First-principles data

Calculations on MgSnPAs (Cc, No. 9) with LAK yield a volume of 27.0 Å³/atom.

Calculations on WZrS2Se2 (P3m1, No. 156) (-0.8% (0001) biaxial strain) with r2SCAN+rVV10 yield a strain perpendicular to the (0001) plane of 0.310 %.

With r2SCAN+SOC, we obtain for Ta4N3 (I4/mmm, No. 139) (uniaxial strain ε = +2.4% along [001]) a volume of 11.9 Å³/atom.

Calculations on TaPtSe3Te (Cm, No. 8) (-2.4% (100) biaxial strain) with vdW-DF-cx yield an E(ε) − E(0) of 11.25 meV per atom and a mean biaxial stress (tension positive) of -3.248 GPa.

With PET-OMat-S (machine-learned potential), we obtain for Ge4As7N (R3) (remark: without LO-TO splitting) a highest phonon wavenumber at q = 0 (without LO–TO splitting) of 491 cm^-1.

Calculations on MgAsO3 (R-3, No. 148) with HISS+SOC yield a calculated bandgap of 3.73 eV.

Calculations on Cs2SrCl4 (I4/mmm, No. 139) with PBEsol+D3(BJ) (remark: doubtful) yield a reciprocal of the direction-averaged inverse hole effective mass of 2.931 m_0.

With BLYP+D3(BJ), we obtain for CaBi2O6 (P-31m) (remark: doubtful: it relaxed to a cell whose proportions differ from the given one's by over 8%) an electron effective mass m* of 0.24 m_0.

Calculations on YV2Al4 (I4/mmm, No. 139) with MACE-MPA-0 (machine-learned potential) yield an elastic modulus C44 of 66.34 GPa, a ν (Hill average) of 0.227, a vL (polycrystal) of 6.860 km/s, a transverse acoustic velocity vT in polycrystalline form of 4.076 km/s and a Debye temperature from elastic wave velocities of 522.1 K.

With SOGGA, we obtain for InGa3Sb3As (Pmm2, No. 25) a volume of 28.1 Å³/atom.

With EAM (force field), we obtain for NiAu (P4/nmm) (at 6 GPa) (remark: without LO-TO splitting) a highest phonon wavenumber at q = 0 (without LO–TO splitting) of 238 cm^-1.

Calculations on Mg2CdSc6In3 (C2/m, No. 12) with r2SCAN-L yield a volume of 22.2 Å³/atom.

With HSE06, we obtain for Cs2TlVSe4 (I-42m, No. 121) (uniaxial strain ε = -2.25% along [110]) a volume of 36.7 Å³/atom.

Calculations on Ag4SnSb (P4/mmm, No. 123) with PBEsol yield a volume of 19.5 Å³/atom.

Calculations on FeRh2In (R-3m) with PBEsol+SOC (remark: not the ground state) yield a density of states within about 0.4 eV of the Fermi energy of 0.956 states/eV per atom, a largest atomic spin magnetic moment of 3.250 Bohr magnetons and a magnitude of the largest atomic orbital magnetic moment of 0.085 Bohr magnetons.

Calculations on HgAlSCl (P3m1, No. 156) with LDA yield a reciprocal of the direction-averaged inverse hole effective mass of 0.481 m_0, a modulus of rigidity (Hill average) of 12.69 GPa, a Young's modulus E in the Hill approximation of 32.66 GPa, an elastic modulus C11 of 68.77 GPa and an elastic modulus C12 of 20.38 GPa.

Calculations on Na4CsI5 (Immm, No. 71) with r2SCAN+D4 yield a calculated Eg^dir of 4.106 eV.

With HSE06, we obtain for CsK2RhCl6 (R-3, No. 148) (under 6 GPa) a unit-cell parameter a of 6.488 Å, a cell length c of 20.59 Å, a crystallographic density Dx of 3.497 g/cm^3, a mean nearest-neighbour (NN) spacing of 2.511 Å and an average of the 6 shortest interatomic distances from the K site of 2.910 Å.

Calculations on Ba2IrNiO6 (Fm-3m) with LDA yield a magnetization M of 0.00 μ_B/atom.

With r²SCAN, we obtain for AgHg2BS4 (Pmn21, No. 31) a calculated bandgap of 0.99 eV.

With PET-OMAD-S (machine-learned potential), we obtain for Sr3Ag2Mg2P4 (P-3m1, No. 164) an E_f of -0.87 eV atom⁻¹.

With LDA, we obtain for RbRhF6 (R-3m) a magnetization M of 0.25 μ_B/atom.

With PBEsol, we obtain for Sr5TeSe4 (I4/mmm, No. 139) (under 1 GPa) a lowest optical-branch frequency at the BZ center (negative for an imaginary mode) of 36.99 cm^-1.

As measured, MgZnO2 (alloy, P63mc) has a band gap of 4.5 eV (film). Calculations on MgZnO2 (I41/amd, No. 141) (using the MgNiO2 cell parameters) with HSE06 yield a calculated Eg^dir of 5.237 eV.

Calculations on V4InZnC2 (P-6m2) with HSE06 yield a volume of 12.4 Å³/atom.

With PBEsol, we obtain for Sc6Pd4AlIn (I4/mmm, No. 139) a density of states within about 0.4 eV of the Fermi energy of 0.714 states/eV per atom.

Calculations on Lu4NO3 (Pm-3m, No. 221) with PBEsol yield a density of states within about 0.2 eV of the Fermi energy of 0.276 states/eV per atom, a modulus of rigidity (Hill average) of 111.3 GPa, a Young's modulus E in the Hill approximation of 275.0 GPa, an elastic modulus C11 of 394.5 GPa, an elastic modulus C12 of 62.39 GPa and an elastic modulus C44 of 84.73 GPa.

Calculations on HfZrTiSe6 (P312) (at 1.5 GPa) with rVV10 yield a density of states within about 0.2 eV of the Fermi energy of 0.189 states/eV per atom.

With optB86b-vdW, we obtain for Mg3HgO4 (Pmm2, No. 25) a density of states within about 0.2 eV of the Fermi energy of 0.033 states/eV per atom.

With SevenNet-l3i5 (machine-learned potential), we obtain for SrMgSSe (R3m, No. 160) a volume of 24.1 Å³/atom.

Calculations on Au2Ga2Te3Se (C2, No. 5) (-3.6% biaxial strain in (001), no Poisson relaxation) with HSE06 yield a calculated Eg^dir of 0.526 eV.

Calculations on rock-salt gallium telluride (+2.25% biaxial strain in (001), no Poisson relaxation) with HSE06 yield a lowest optical-branch frequency at the BZ center (negative for an imaginary mode) of 28.30 cm^-1.